We ran r²SCAN on Au$_2$Ir$_4$KLu$_2$Sc$_3$ (space group #123) and found that its E$_f$ is -0.91 eV atom⁻¹.

When In$_2$Mo$_5$O$_{10}$ (space group #2) is calculated with r²SCAN, the E$_f$ is -1.86 eV atom⁻¹.

We ran r2SCAN+rVV10 on MgO (space group Fm-3m) and found that its E$_f$ is -3.03 eV atom⁻¹. Experimentally, it has a formation enthalpy of -601.7 kJ/mol (298 K, Kubaschewski thermochemical tables).

When Ca$_2$Hf$_3$O$_8$ (space group #12) is calculated with r²SCAN, the E$_f$ is -3.63 eV atom⁻¹.

We ran r2SCAN+rVV10 on LiN$_2$P (space group #122) and found that its E$_f$ is -1.01 eV atom⁻¹.

We ran r²SCAN on ScTiFe4Ge2 (space group P4/mmm) and found that its E$_f$ is -0.14 eV atom⁻¹.

When Ca$_{23}$InO$_{48}$PaW$_7$ (space group #2) is calculated with r2SCANh, the E$_f$ is -3.05 eV atom⁻¹.

When AgLa$_3$O$_6$ (space group #10) is calculated with r²SCAN, the E$_f$ is -2.88 eV atom⁻¹.

When Ag12Ir11AsS24 (space group P-3m1) is calculated with r2SCANh, the E$_f$ is -0.42 eV atom⁻¹.

When Li$_{14}$N$_{14}$UZr$_6$ (space group #147) is calculated with r²SCAN, the E$_f$ is -1.28 eV atom⁻¹.

When Cl$_8$CuLi$_7$ (space group #225) is calculated with r²SCAN, the E$_f$ is -1.86 eV atom⁻¹.

When Ba8IrV15O40(SeO3)8 (space group Pm) is calculated with r²SCAN, the E$_f$ is -2.24 eV atom⁻¹.

When PdPtBi2 (space group P-3m1) is calculated with r²SCAN, the E$_f$ is -0.29 eV atom⁻¹.

We ran HSE06 on FLa$_4$O$_{23}$W$_6$ (space group #2) and found that its E$_f$ is -2.69 eV atom⁻¹.

We ran r²SCAN on GeIr2O6 (space group Pmma) and found that its E$_f$ is -1.19 eV atom⁻¹.

When NaNb$_2$O$_5$ (space group #63) is calculated with r²SCAN, the E$_f$ is -2.69 eV atom⁻¹.

When Mg$_2$Na$_3$NbO$_6$ (space group #182) is calculated with r²SCAN, the E$_f$ is -2.60 eV atom⁻¹.

When Re$_{23}$Si$_3$Ti$_3$ (space group #160) is calculated with r²SCAN, the E$_f$ is -0.14 eV atom⁻¹.

When Cs$_6$O$_{21}$Pb$_6$Si$_2$Ti$_4$ (space group #162) is calculated with r²SCAN, the E$_f$ is -2.38 eV atom⁻¹.

We ran r2SCAN+D4 on SiSe2 (space group Fdd2) and found that its E$_f$ is -0.50 eV atom⁻¹. When SiSe2 (Ibam) is measured, the formation enthalpy is -180 kJ/mol (298 K, thermochemical tables).

We ran OFR2 on Ir$_3$OsPt$_4$Si$_4$ (space group #215) and found that its E$_f$ is -0.56 eV atom⁻¹.

When FeO$_6$Ti$_2$ (space group #136) is calculated with r2SCAN+U, the E$_f$ is -2.58 eV atom⁻¹.

We ran r²SCAN on InPd$_5$Ti$_3$ (space group #129) and found that its E$_f$ is -0.60 eV atom⁻¹.

When Ti16Ru15Ag (space group Fm-3m) is calculated with r²SCAN, the E$_f$ is -0.76 eV atom⁻¹.

We ran r²SCAN on Nb$_5$O$_{16}$Ru$_3$ (space group #113) and found that its E$_f$ is -2.34 eV atom⁻¹.

When CaLa$_2$O$_6$Si (space group #36) is calculated with HSE06, the E$_f$ is -3.32 eV atom⁻¹.

We ran r²SCAN on Nb13Co11Ge12 (space group Pm) and found that its E$_f$ is -0.38 eV atom⁻¹.

We ran r²SCAN on Au$_3$BaLaZn (space group #11) and found that its E$_f$ is -0.78 eV atom⁻¹.

We ran r2SCANh on monoclinic strontium monoaluminate and found that its E$_f$ is -3.35 eV atom⁻¹. As measured, it has a formation enthalpy of -2338.9 kJ/mol (α, 298 K).

We ran r2SCAN+D4 on F$_{12}$Ta$_2$Zn (space group #148) and found that its E$_f$ is -3.35 eV atom⁻¹.

We ran r²SCAN on CaGa$_3$Si (space group #107) and found that its E$_f$ is -0.32 eV atom⁻¹.

When ordered OsGa$_{0.5}$Al$_{1.5}$ (space group #5) is calculated with r2SCAN+rVV10, the E$_f$ is -0.50 eV atom⁻¹.